wolframite-type magnesium tungsten oxide, [010] axis strained uniaxially by -0.5% by DFT-r2SCAN → energy relative to the unstrained cell 0.196 meV/atom, uniaxial stress, positive in tension -0.917 GPa
ordered AlP0.2Sb0.8 in R3m, No. 160, (0001) biaxial strain, ε = +1% by HSE12 → calculated smallest direct gap 1.120 eV
MoNb3C2N2 in P3m1, No. 156 by SCAN → density of states within about 0.2 eV of the Fermi level 0.266 states/eV per atom
Cu2CaGeTe4 in I-42m by DFT-r2SCAN → density 5.124 g/cm³, mean distance to the nearest neighbour 2.674 Å, lattice constant a 6.527 Å, lattice constant c 11.41 Å, mean distance from the Ca site to its 4 nearest neighbours 3.060 Å
Al2MgGeO6 in R3, No. 146 by DFT-HSE06 → density 4.555 g/cm³, mean distance to the nearest neighbour 1.871 Å, lattice constant a 4.858 Å, lattice constant c 13.21 Å, mean distance from the Ge site to its 6 nearest neighbours 1.899 Å
Ag2Co4TaTi in P-4m2, No. 115 by MACE-MPA-0 (machine-learned potential) → volume 14 Å³ per atom
PbTa2 in I4/mmm, No. 139 by AM05 → density of states within about 0.2 eV of the Fermi level 0.428 states/eV per atom, mean Fermi velocity 5.309 10⁵ m/s
RhCo2Ni2Al5 in P4/mmm by DFT-HSE06 → calculated band gap 0.0 eV
Al4Pd5Hf in P4/mmm, No. 123 by HSE03 → density of states within about 0.2 eV of the Fermi level 0.404 states/eV per atom
SnFe7 in I4/mmm, No. 139 by MS0 → net magnetic moment 2.2 μB per atom
Sn2Pt3NiLa4 in Cm, No. 8, +2% (010) biaxial strain, out-of-plane dimension fixed by SevenNet-l3i5 (machine-learned potential) (remark: doubtful: it relaxed to a cell whose proportions differ from the given one's by over 8%) → energy relative to the unstrained cell 10.53 meV/atom, mean in-plane stress, positive in tension 3.237 GPa
Zn2Mg4STe5 in P3m1, No. 156, using the Mg4Sn2STe5 cell parameters by DFT-PBEsol → calculated band gap 0.0 eV
VZrBaSrO6 in F-43m, No. 216 by DFT-r2SCAN → lattice constant a 8.062 Å, density 5.870 g/cm³, mean distance to the nearest neighbour 2.137 Å
UPdSn in P63/mmc by HISS → density of states within about 0.2 eV of the Fermi level 0.268 states/eV per atom, spin polarisation near the Fermi level -1.77 %, largest spin moment on one atom 2.529 μB [experimental value: UPdSn (antiferromagnetic phase, P63mc): ordered moment = 2 μB (for U)]
Ni3Ir7 in C2/m, No. 12, (001) biaxial strain, ε = +0.75% by SevenNet-0 (machine-learned potential) → energy relative to the unstrained cell 1.744 meV/atom, mean in-plane stress, positive in tension 2.744 GPa
C2H5Cl in P2_1/c, No. 14, at 3 GPa by HSE06+D3(BJ) (remark: without LO-TO splitting) → highest zone-center phonon frequency 3224 cm⁻¹
TlHg2CsTe4 in I222, No. 23 by TM → volume 39 Å³ per atom
americium oxychloride in P4/nmm, No. 129, [110] axis strained uniaxially by +2.25% by PBEsol+SOC → largest spin moment on one atom 5.652 μB, largest orbital moment on one atom, in size 1.494 μB
CH3N3O2Se in P-1, No. 2, using the CH3N3O2S cell parameters by DFT-r2SCAN → calculated band gap 3.8 eV
PtGe3Ni2Si3 in Amm2, No. 38, at 4 GPa by DFT-r2SCAN (remark: doubtful) → density of states within about 0.2 eV of the Fermi level 0.368 states/eV per atom
SnSr3Se in Pm-3m, No. 221 by optB88-vdW → longitudinal speed of sound in a polycrystal 3.907 km/s, transverse speed of sound in a polycrystal 2.240 km/s, elastic Debye temperature 219.1 K
PdAgZnAl in F-43m by PET-OMat-S (machine-learned potential) → shear modulus (Hill average) 33.56 GPa, Young's modulus (Hill average) 92.13 GPa, elastic constant C11 136.6 GPa, elastic constant C12 112.3 GPa, elastic constant C44 64.36 GPa, Poisson's ratio (Hill average) 0.372
In3Co3Pd4Ni2 in P3m1, No. 156 by vdW-DF-C09 → density of states within about 0.4 eV of the Fermi level 1.161 states/eV per atom, spin polarisation near the Fermi level -57.93 %, largest spin moment on one atom 1.765 μB
ordered BaMg0.5Hg0.5As2 in I-4m2, No. 119 by DFT-HSE06 (remark: doubtful: it includes the strain energy of another functional's geometry) → formation energy -0.8 eV per atom